1. zinc blende ZnS [F4̄3m]: vdW-DF-cx incompressibility 77 GPa; vs experimental value: bulk modulus = 76.9 GPa (zincblende, experimental value quoted from literature)
2. A15 Nb₃Ge: vdW-DF-cx longitudinal sound speed cl 5.61 km/s, transverse elastic wave velocity 2.74 km/s, T_Debye 359 K; vs experimental value: longitudinal speed of sound = 5.78 km/s (300 K), transverse speed of sound = 2.9 km/s (300 K), Debye temperature = 302 K (calorimetric, crystalline, low-temperature limit)
3. orthorhombic GdFeO₃: optB86b-vdW (remark: without LO-TO splitting) highest Γ-point phonon frequency 559 cm-1; vs experimental value: highest zone-centre phonon = 640.5 cm⁻¹ (powder, 80 K, Raman)
4. alpha-BeH2 [Ibam]: MS2 a-axis lattice constant 4.083 Å, b-axis length 8.888 Å, c-axis lattice parameter 7.599 Å; vs experimental value: a = 4.16, b = 9.082, c = 7.707 Å (diffraction, on the paper's own axes)
5. Ba₂TiGe₂O₈ [Cmm2]: revPBE formation enthalpy -2.34 eV/atom
6. B1 LaTe: HSEsol C33 168 GPa, C44 8.3 GPa, C66 8.3 GPa
7. AlB2-type MgB₂ [P6/mmm]: LDA isotropic modulus of rigidity 128 GPa, aggregate Young's modulus 303 GPa, isotropic transverse contraction ratio 0.184, C11 452 GPa, C12 66.3 GPa, C13 41.9 GPa; vs experimental value: shear modulus = 115.6 GPa (polycrystal, 295 K, resonant ultrasound spectroscopy), Young's modulus = 272.5 GPa (ceramic, resonant ultrasound spectroscopy), Poisson's ratio = 0.183 (ceramic, resonant ultrasound spectroscopy)
8. B2 TiCo [Pm-3m]: PBEsol magnetic moment per atom 0.36 μB per atom
9. zircon-type HoPO₄: rev-vdW-DF2 C33 370 GPa, C44 76.9 GPa, C66 18.3 GPa
10. pyrochlore KOs₂O₆: AM05 a-axis lattice constant 10.107 Å; vs experimental value: a = 10.107 Å
11. CaC₂ [I4/mmm]: HSE06+D3 theoretical bandgap 2.49 eV
12. Ca₂CuO₃ [Immm]: r²SCAN0, Reuss's bound, as under hydrostatic pressure incompressibility 126 GPa